{"compound": "orthorhombic As1 Be4 Na4 P3", "space_group": "Imm2, No. 44", "method": "PET-MAD-S 1.6 (machine-learned potential)", "remark": "without LO-TO splitting", "highest Γ-point phonon frequency [cm⁻¹]": 666}
{"compound": "orthorhombic Au1 C2 N3", "space_group": "Cmcm, No. 63", "method": "r2SCAN+D3(BJ)", "remark": "without LO-TO splitting", "highest Γ-point phonon frequency [cm⁻¹]": 2436}
{"compound": "HgInSbSe", "space_group": "R3m", "method": "PBEsol", "remark": "without LO-TO splitting", "highest Γ-point phonon frequency [cm⁻¹]": 188}
{"compound": "cubic Co1 Ge1 Sn1", "space_group": "F-43m, No. 216", "method": "PBEsol", "remark": "without LO-TO splitting", "highest Γ-point phonon frequency [cm⁻¹]": 205}
{"compound": "cubic Bi1 Rh1 Zr1", "space_group": "F-43m, No. 216", "system": "(001) in-plane biaxial strain of +2%, no out-of-plane cell relaxation", "method": "PBEsol", "remark": "without LO-TO splitting", "highest Γ-point phonon frequency [cm⁻¹]": 182}
{"compound": "triclinic Cl4 Sr1", "space_group": "P-1, No. 2", "method": "r2SCAN", "remark": "without LO-TO splitting", "highest Γ-point phonon frequency [cm⁻¹]": 377}
{"compound": "Pd2CuZn", "space_group": "P4mm", "method": "PET-MAD-S 1.6 (machine-learned potential)", "remark": "doubtful: it relaxed to a cell whose proportions differ from the given one's by over 8%; without LO-TO splitting", "highest Γ-point phonon frequency [cm⁻¹]": 208}
{"compound": "tetragonal Al2 As1 In2 P3", "space_group": "P-4m2, No. 115", "system": "uniaxially strained by -1.5% along [110]", "method": "GFN1-xTB (tight binding)", "remark": "without LO-TO splitting", "highest Γ-point phonon frequency [cm⁻¹]": 373}
{"compound": "trigonal As1 Ba1 Ga1", "space_group": "P3m1, No. 156", "system": "with the lattice vectors of BaGaSb", "method": "PBEsol", "remark": "without LO-TO splitting", "highest Γ-point phonon frequency [cm⁻¹]": 138}
{"compound": "tetragonal Ca1 In1 Zn2", "space_group": "P4/mmm, No. 123", "method": "PBEsol", "remark": "without LO-TO splitting", "highest Γ-point phonon frequency [cm⁻¹]": 214}
{"compound": "tetragonal Co3 Ir3 Mo1 Ti1", "space_group": "P-4m2, No. 115", "method": "SevenNet-0 (machine-learned potential)", "remark": "without LO-TO splitting", "highest Γ-point phonon frequency [cm⁻¹]": 235}
{"compound": "Cd3Zn2STe4", "space_group": "Cm", "system": "-1.2% biaxial strain in the (010) plane", "method": "r2SCAN", "remark": "without LO-TO splitting", "highest Γ-point phonon frequency [cm⁻¹]": 290}
{"compound": "chalcopyrite ZnSnP2", "space_group": "I-42d, No. 122", "system": "under biaxial strain of +2.4% in the (100) plane", "method": "PBEsol", "remark": "without LO-TO splitting", "highest Γ-point phonon frequency [cm⁻¹]": 338}
{"compound": "trigonal Cd1 F2", "space_group": "P3m1, No. 156", "observed": "Cd1 F2 (Fm-3m): highest zone-centre phonon = 315 cm⁻¹ (300 K, Raman scattering)", "method": "rVV10", "remark": "without LO-TO splitting", "highest Γ-point phonon frequency [cm⁻¹]": 317}
{"compound": "TiTeSe2S2", "space_group": "P-1", "system": "on the lattice of HfTeSe2S2", "method": "rVV10", "remark": "without LO-TO splitting", "highest Γ-point phonon frequency [cm⁻¹]": 272}
{"compound": "trigonal Al2 Ga1 In3 N6", "space_group": "P3m1, No. 156", "system": "(0001) in-plane biaxial strain of +2.4%, no out-of-plane cell relaxation", "method": "HSE06", "remark": "without LO-TO splitting", "highest Γ-point phonon frequency [cm⁻¹]": 780}
{"compound": "Sc4CS3", "space_group": "Cmmm", "method": "PBEsol", "remark": "without LO-TO splitting", "highest Γ-point phonon frequency [cm⁻¹]": 470}
{"compound": "tetragonal Mg1 Pd3 Sc2", "space_group": "P4/mmm, No. 123", "system": "at 2.5 GPa", "method": "PBEsol", "remark": "without LO-TO splitting", "highest Γ-point phonon frequency [cm⁻¹]": 296}
{"compound": "trigonal As4 Ge1 S1 Te6", "space_group": "P-3m1, No. 164", "method": "r2SCAN+rVV10", "remark": "without LO-TO splitting", "highest Γ-point phonon frequency [cm⁻¹]": 236}
{"compound": "Cd3Zn3SeTe5", "space_group": "P3m1", "system": "+2% uniaxial strain along [0001]", "method": "Stillinger-Weber (force field)", "remark": "without LO-TO splitting", "highest Γ-point phonon frequency [cm⁻¹]": 288}
{"compound": "FeNi5", "space_group": "P-6m2", "method": "PBEsol", "remark": "without LO-TO splitting", "highest Γ-point phonon frequency [cm⁻¹]": 315}
{"compound": "orthorhombic C1 Ge3 Si2", "space_group": "Imm2, No. 44", "method": "HSE06", "remark": "without LO-TO splitting", "highest Γ-point phonon frequency [cm⁻¹]": 671}
{"compound": "AuIn3As2Te2", "space_group": "P-4m2", "system": "at 8 GPa", "method": "PBEsol+D4", "remark": "without LO-TO splitting", "highest Γ-point phonon frequency [cm⁻¹]": 253}
{"compound": "tetragonal Cu1 O1", "space_group": "P4_2/mmc, No. 131", "system": "uniaxially strained by -2.4% along [100]", "observed": "unstrained Cu1 O1 (monoclinic tenorite, C2/c): highest zone-centre phonon = 633.5 cm⁻¹ (powder, in situ Raman)", "method": "PBEsol", "remark": "without LO-TO splitting", "highest Γ-point phonon frequency [cm⁻¹]": 538}
{"compound": "antiperovskite Sc3InN", "space_group": "Pm-3m, No. 221", "system": "uniaxially strained by -3% along [111]", "method": "PBEsol", "remark": "without LO-TO splitting", "highest Γ-point phonon frequency [cm⁻¹]": 507}
{"compound": "tetragonal Cd1 Hf1 Zn4", "space_group": "P4/mmm, No. 123", "method": "N12", "remark": "without LO-TO splitting", "highest Γ-point phonon frequency [cm⁻¹]": 172}
{"compound": "triclinic Cl5 N2 P1", "space_group": "P1, No. 1", "method": "HSE06+D3(BJ)", "remark": "without LO-TO splitting", "highest Γ-point phonon frequency [cm⁻¹]": 2473}
{"compound": "orthorhombic Te1 Ti5", "space_group": "Cmmm, No. 65", "system": "at 4 GPa", "method": "r2SCAN", "remark": "without LO-TO splitting", "highest Γ-point phonon frequency [cm⁻¹]": 290}
{"compound": "hexagonal K3 P1", "space_group": "P6_3/mmc, No. 194", "method": "r2SCAN", "remark": "without LO-TO splitting", "highest Γ-point phonon frequency [cm⁻¹]": 176}
{"compound": "trigonal In1 Li1 Te2", "space_group": "P-3m1, No. 164", "system": "uniaxially strained by -0.75% along [11-20]", "method": "HSE06", "remark": "without LO-TO splitting", "highest Γ-point phonon frequency [cm⁻¹]": 241}
{"compound": "Ga4S4TeSe", "space_group": "Imm2", "method": "PET-OMAD-S (machine-learned potential)", "remark": "without LO-TO splitting", "highest Γ-point phonon frequency [cm⁻¹]": 376}
{"compound": "trigonal Ca2 Ru1 Zn6", "space_group": "P-3m1, No. 164", "method": "SevenNet-l3i5 (machine-learned potential)", "remark": "without LO-TO splitting", "highest Γ-point phonon frequency [cm⁻¹]": 211}